compound, symmetry, system, observed, functional, remark, result
Ti6TeSe5, Cmm2, -, -, MACE-MPA-0 (machine-learned potential), doubtful: it includes the strain energy of another functional's geometry, energy of mixing from TiTe and TiSe in the P4/nmm structure 8.277 meV/atom
TiHf2NbC4, P2/m, "neutral v_Nb, supercell size: 32 atoms", -, HSE06, -, density of states within about 0.4 eV of the Fermi level 0.195 states/eV per atom
TaRhNiCu, I-4m2, "(100) surface, 7.6 Å film", -, r2SCAN, -, mean distance to the nearest neighbour 2.560 Å; distance between the film's outermost nuclei 5.863 Å; shortest distance between two atoms 2.491 Å
(100) Pt4Si surface, P4/nmm, 5.9-Å-thick slab, -, HSE06, -, work function 5.35 eV
FeNi2, P-62m, -, -, PET-OMat-S (machine-learned potential), -, lowest optical phonon at the zone centre (negative if imaginary) 48.64 cm⁻¹
(110) Ti4MoCo3 surface, P4/mmm, 10.7-Å-thick slab, -, vdW-DF-C09, -, density of states within about 0.2 eV of the Fermi level 0.832 states/eV per atom
MnFe2Pd2Ni7, P-4m2, -, -, PBEsol+DMFT, -, largest lasting moment of a d shell in the paramagnet 3.765 μB; largest instantaneous moment of a d shell 3.884 μB
(001) TaPt surface, Cmcm, 13.4-Å-thick slab, -, PBEsol, -, density of states within about 0.2 eV of the Fermi level 0.759 states/eV per atom
Ta11Ru, C2/m, "neutral v_Ta (site 4 of 5), Ta-rich limit, 24-atom supercell", -, PBEsol, -, formation energy 3.71 eV
MgPb3S3Se, P1, "neutral Mg vacancy, 32-atom cell", -, r2SCAN, -, calculated widest gap near the Fermi level 1.260 eV; calculated gap between filled and empty levels 0.000 eV
high-pressure clinoenstatite (MgSiO3), C2/c, "Fe substituting for Si, 8.33% Fe", "undoped MgSiO3 (enstatite, Pbca): band gap 8.8 eV (300 K, normal-incidence specular reflectance)", optPBE-vdW, doubtful, calculated widest gap near the Fermi level 2.078 eV
CrF5, Pbcm, -, "formation enthalpy -1244 kJ/mol (give or take 0.021, at 298 K, from gas-phase and heterogeneous equilibria)", HSE06, doubtful: it includes the strain energy of another functional's geometry, formation energy -2.10 eV/atom
NaH3N2C2O3, P21/m, "As substituting for O (site 1 of 3), 1 in 12", -, r²SCAN+D4, -, substitution energy 4.04 eV
Ba2AuSe, Pmmn, -, -, HSEsol, -, calculated band gap 0.00 eV
Pb2SeTe, C2/m, "neutral Se_Pb (site 1 of 2), supercell size: 36 atoms", "undoped PbSe0.5Te0.5 (alloy, Fm-3m): band gap 0.3 eV (300 K, optical gap)", r2SCAN, -, calculated widest gap near the Fermi level 0.282 eV; calculated gap between filled and empty levels 0.000 eV
HfZr2TiN4, P4mm, "(110) surface, 9.0 Å film", -, PBEsol, -, work function 2.29 eV